Compound  Space group  Case  Method  Remark  Result  measured
FeCo₃Ni₈  P-31m  -  MEAM (force field)  -  G_VRH 89.96 GPa; Hill-averaged Young's modulus 234.8 GPa; elastic modulus C11 328.7 GPa; elastic modulus C12 143.5 GPa; elastic modulus C13 127.2 GPa; elastic modulus C33 356.2 GPa  -
Ir₈Rh  -  thin (100)-oriented layer, about 8 Å thick ({110} on the underlying cubic axes), with Co for the outermost Ir  MS1  -  density of states within about 0.2 eV of the Fermi energy 1.097 states/eV per atom; spin polarisation of the electronic states near the Fermi level -2.83 %; highest spin magnetic moment among all atomic sites 2.016 μ_B  -
Pb3Sn2S3Se2  I4mm  (110) surface, 8.9 Å film  HSE06  -  ionization potential (IP) 4.5 eV  -
BaCuSn  P63/mmc  -  r2SCAN  -  lattice parameter along the a axis 4.514 Å; lattice parameter c 10.26 Å  -
In₃Al₃NP₅  P3m1  Si substitutional on Al (site 1 of 3), 1 in 9  HSE06  doubtful: it includes the strain energy of another functional's geometry  substitutional energy 1.6 eV  -
Sc₄PtCu₂Al  R-3m  -  HSEsol  -  density of states within about 0.4 eV of the Fermi energy 0.503 states/eV per atom  -
Mn₂CoGe  F-43m  -  r2SCAN  -  lattice parameter along the a axis 5.953 Å; D_calc 7.600 g/cm^3; mean nearest-neighbor separation 2.578 Å; average distance d_avg from Ge to the 8 nearest atoms 2.578 Å  a = 5.8 Å (polycrystal, powder XRD)
cadmium diarsenide (CdAs₂)  I4₁22  Pd substitutional on Cd, 1 in 16  HSE06  -  substitutional energy 0.7 eV  -
BaCaCdAs₂  Cmc2₁  La substitutional on Ba, 1 in 6  vdW-DF3-opt1  doubtful: it includes the strain energy of another functional's geometry  substitutional energy 0.5 eV  -
Fe₁₁Ni₂Co₂Pt  Pmmm  far pair  EAM (force field)  -  energy of the pair relative to the two isolated defects -0.103 eV  -
MgScAu₂Si₂  P-6m2  (11-20)-oriented surface, 6.3 Å film  r2SCAN+SOC  -  surface energy γ 1.4 J/m2  -
Sr₂Rh₃PtGa₄  P-4m2  neutral Pt-on-Ga antisite defect (site 2 of 3), 30-atom cell, from the pure elements  r2SCAN  -  defect formation enthalpy ΔH_f 0.8 eV  -
Zr₂BN  Cmcm  (100)-oriented surface, 8.3 Å film  HISS  doubtful: it includes the strain energy of another functional's geometry  surface energy γ 2.9 J/m2  -
thortveitite-type Sc2Ge2O7  C2/m  Si substituting for Ge, 1 in 6  r2SCAN  -  substitutional energy -3.7 eV  -
Sn₂AsTe  R-3m  Se substitutional on Te, 1 in 7  PBEsol  -  substitutional energy -0.2 eV  -
vanadium diselenide (VSe₂)  -  2D sheet  r2SCAN  -  highest spin magnetic moment among all atomic sites 1.124 μ_B  -
BaRh₂In  R-3m  -  PET-OMat-S (machine-learned potential)  -  atomic volume 27 Å³/atom  -
Mo6Ag  Fmmm  -  r2SCAN+D3(BJ)-ATM  -  density of states within about 0.2 eV of the Fermi energy 0.577 states/eV per atom  -
B11 TiAu  -  Al substitutional on Ti, 1 in 16  r2SCAN+rVV10  -  substitutional energy 0.3 eV  -
C54-titanium disilicide  -  -  PET-OMat-S (machine-learned potential)  -  ΔE_f -0.6 eV/atom  formation enthalpy = -170 kJ/mol (give or take 0.029, by high-temperature calorimetry)
Sc₄SnC₂Se  P-6m2  neutral Sc vacancy (site 2 of 2), 32-atom cell  HISS  doubtful: the average over energy may be far from the value at the Fermi level itself, and can even change the other way  density of states within about 0.4 eV of the Fermi energy 0.173 states/eV per atom  -
ScIn₂GaN₄  Cm  Zr substitutional on Sc, 1 in 4  HSE06  -  calculated largest spacing between adjacent energy levels near the Fermi level 1.926 eV; calculated HOMO-LUMO energy gap ΔE_HL 0.000 eV  -
Pd₅SnSe  P4/mmm  -  HISS  -  density of states within about 0.4 eV of the Fermi energy 0.413 states/eV per atom  -
Sn₂Si₄GeC  Pm  -  HSE06  doubtful: it includes the strain energy of another functional's geometry  ΔE_f 0.3 eV/atom  -